{"formula": "Na7Co2O6", "sg": "C2/c", "xc": "HSE06+D3", "volume [Å³ per atom]": 13.4, "expt.": "volume 14.47 Å³/atom (diffraction)"}
{"formula": "GdB6", "sg": "Pm-3m", "xc": "LAK", "remark": "in its own antiferromagnetic order", "net magnetic moment [μB per atom]": 0.00}
{"formula": "silver orthoperiodate", "sg": "R-3c, no. 167", "xc": "r2SCANh", "volume [Å³ per atom]": 13.6, "expt.": "volume 13.63 Å³/atom (diffraction)"}
{"formula": "rocksalt vanadium nitride", "xc": "vdW-DF2", "longitudinal speed of sound [km/s]": 8.31, "transverse speed of sound [km/s]": 4.55, "Debye temperature [K]": 714, "expt.": "Debye temperature 420 K (B1, calorimetric, computed per mole of metal atoms only, low-temperature specific heat)"}
{"formula": "Na3Si17", "sg": "Fd-3m, no. 227", "xc": "DFT-r2SCAN", "cohesive energy [eV per atom]": 4.13}
{"formula": "Mg7Si4O14(OH)2", "sg": "C2, no. 5", "xc": "DFT (LDA)", "isotropic shear modulus [GPa]": 96.8, "isotropic Young's modulus [GPa]": 240, "isotropic Poisson's ratio": 0.240}
{"formula": "europium monoxide", "sg": "Fm-3m, no. 225", "xc": "DFT-r2SCAN", "cohesive energy [eV per atom]": 5.54}
{"formula": "cubic perovskite potassium manganese fluoride", "sg": "Pm-3m, no. 221", "xc": "revTPSS", "elastic constant C33 [GPa]": 114, "elastic constant C44 [GPa]": 23.8, "elastic constant C66 [GPa]": 23.8, "expt.": "C44 27.27 GPa (perovskite, 293 K, sound velocity)"}
{"formula": "tantalum trichloride", "sg": "C2/m, no. 12", "xc": "RPBE", "volume [Å³ per atom]": 30.4, "expt.": "TaCl3 (Fd-3m): volume 41.17 Å³/atom (diffraction)"}
{"formula": "zirconium disilicide", "sg": "Cmcm, no. 63", "xc": "optB88-vdW", "elastic constant C33 [GPa]": 269, "elastic constant C44 [GPa]": 97.8, "elastic constant C66 [GPa]": 101}
{"formula": "rock-salt LiCl", "sg": "Fm-3m", "xc": "B3LYP", "static dielectric constant": 22.3, "expt.": "static permittivity 11 (single crystal, 293 K, at 1 MHz)"}
{"formula": "GdScO3", "sg": "Pnma", "case": "on the r2SCAN structure", "xc": "CAM-B3LYP", "theoretical band gap [eV]": 9.41}
{"formula": "Fe2P-type Pd2Ge", "xc": "DFT-PBE", "formation energy [eV per atom]": -0.53}
{"formula": "zincblende aluminum nitride", "xc": "rVV10", "volume [Å³ per atom]": 10.8, "expt.": "AlN (P63mc): volume 10.43 Å³/atom (diffraction)"}
{"formula": "scheelite-type CaMoO4", "sg": "I41/a", "xc": "MS2", "remark": "without LO-TO splitting", "highest zone-center phonon frequency [cm⁻¹]": 888, "expt.": "highest zone-centre phonon 877 cm⁻¹ (Raman spectroscopy)"}
{"formula": "Ag7PbP3S12", "sg": "P21/c, no. 14", "xc": "optB86b-vdW", "volume [Å³ per atom]": 21.3, "expt.": "volume 21.37 Å³/atom (293 K, diffraction)"}
{"formula": "L12 ScAl3", "sg": "Pm-3m", "xc": "optB88-vdW", "elastic constant C33 [GPa]": 177, "elastic constant C44 [GPa]": 64.0, "elastic constant C66 [GPa]": 64.0}
{"formula": "α-magnesium hydride", "sg": "P42/mnm, no. 136", "case": "r2SCAN-optimized structure", "xc": "AFQMC", "cohesive energy [eV per atom]": 2.38, "expt.": "cohesive energy 658.3 kJ/mol (298 K)"}
{"formula": "tetragonal tungsten monoboride", "xc": "revTPSS", "lattice constant a [Å]": 3.119, "lattice constant c [Å]": 16.842, "expt.": "a = 3.115, c = 16.93 Å (α, MoB type)"}
{"formula": "iron pyrite (FeS2)", "xc": "BEEF-vdW", "formation energy [eV per atom]": -0.42, "expt.": "formation enthalpy -177.5 kJ/mol (298 K)"}
{"formula": "CaZn2P2", "sg": "P-3m1", "xc": "vdW-DF2", "formation energy [eV per atom]": -0.74}
{"formula": "orthorhombic ZnSiN2", "sg": "Pna21", "xc": "optB86b-vdW", "theoretical least direct gap [eV]": 3.60}
{"formula": "alpha-BaZn2As2", "sg": "Pnma, no. 62", "xc": "PBE0", "theoretical least direct gap [eV]": 1.42}
{"formula": "B1 sodium bromide", "xc": "DFT-r2SCAN", "longitudinal speed of sound [km/s]": 3.51, "expt.": "longitudinal speed of sound 3.284 km/s (298 K)"}